Calculated properties

MACE-MPA-0 (machine-learned potential) run on AlCCrTi (space group P3m1), ordered P3m1 structure with 33% unlike-atom pairs finished: volume = 12.4 Å³ per atom
PET-OMAD-S+D3(BJ) (machine-learned potential) run on O₂Ti (space group Fd-3m), biaxially strained by -1.5% in the (001) plane finished: volume = 23.8 Å³ per atom [measured: unstrained O2Ti (P42/mnm): volume 10.41 Å³/atom (diffraction)]
r²SCAN run on CuAu-type BiLi, pressure: 2 GPa finished: volume = 22.7 Å³ per atom
GGA-PBE run on RbCuTe (space group P4/nmm) finished: volume = 30.3 Å³ per atom
GGA-PBEsol run on SSeTeZn₃ (space group P3m1) finished: volume = 18.9 Å³ per atom
GGA-PBEsol run on Pb₆S₅Se (space group P-6m2) finished: volume = 31.9 Å³ per atom
GGA-PBEsol run on Mg₂O₆PbZr (space group Fm-3m) finished: volume = 13.9 Å³ per atom
r²SCAN run on BiSbSe₃ (space group Cc), biaxially strained by +2% in the (100) plane finished: volume = 31.7 Å³ per atom
GGA-PBEsol run on zinc-blende SiGe (space group F-43m), -0.8% biaxial strain in the (001) plane finished: volume = 21.0 Å³ per atom
SevenNet-l3i5 (machine-learned potential) run on Zr2Ti3N5 (space group C2/m), +1.2% uniaxial strain along [001] finished: volume = 10.8 Å³ per atom
GGA-PBE run on C₄Hf₃Mo (space group Pm-3m) finished: volume = 12.0 Å³ per atom
GGA-PBE run on B₄GaP₅ (space group Cm) finished: volume = 13.3 Å³ per atom